Rh₇Zn in Fm3̄m, No. 225
functional: DFT (LDA)
D(E) averaged from about 0.2 eV below to about 0.2 eV above E_F: 1.178 states/eV per atom

Mg2Co3Ga in R-3m
functional: optB88-vdW+SOC
D(E) averaged from about 0.2 eV below to about 0.2 eV above E_F: 0.887 states/eV per atom
largest atomic spin magnetic moment: 1.262 Bohr magnetons
magnitude of the largest atomic orbital magnetic moment: 0.084 Bohr magnetons

Pb₄Fe₃O₈Cl in P4/mmm, No. 123
functional: DFT-PBEsol
spin polarization ratio near the Fermi energy: -66.64 %
largest atomic spin magnetic moment: 3.556 Bohr magnetons
experimental value: ordered moment 3.94 μB (for Fe, 10 K, neutron powder diffraction)

Cs3VO2S2 in Imm2
functional: DFT-PBEsol
mean atomic volume: 31.8 Å^3/atom

HfAuB4 in P6/mmm
functional: LDA (VWN)
D(E) averaged from about 0.2 eV below to about 0.2 eV above E_F: 0.347 states/eV per atom

cubic barium titanium oxide
functional: optB88-vdW
remark: doubtful
hole eff. mass (directional harmonic avg.): 1.116 m₀

TiCo4Pt in F-43m
functional: r2SCAN+rVV10
remark: doubtful
lowest zone-center optical phonon frequency (negative if imaginary): 67.15 cm-1

C₅H₄F₂OS₂ in C2/c, No. 15, +1.5% equibiaxial strain in (100)
functional: r2SCAN+D3(BJ)
remark: doubtful
hole eff. mass (directional harmonic avg.): 3.671 m₀